Simulation summary

crystal; space group; system; theory; result; experiment
Zn3LaSi; I4mm, No. 107; (110) face; GGA-PBEsol; γ_surf 1.32 J/m²; -
chalcopyrite InLiS2; -; -; r²SCAN; bulk modulus B0 41 GPa; -
HgErRbTe3; Cmcm, No. 63; -; r²SCAN; average volume per atom 35.8 A^3/atom; -
BaIn2P2; P63/mmc; -; r²SCAN; average volume per atom 28.1 A^3/atom; BaIn2P2 (P21/m): volume 26.92 Å³/atom (90 K, diffraction)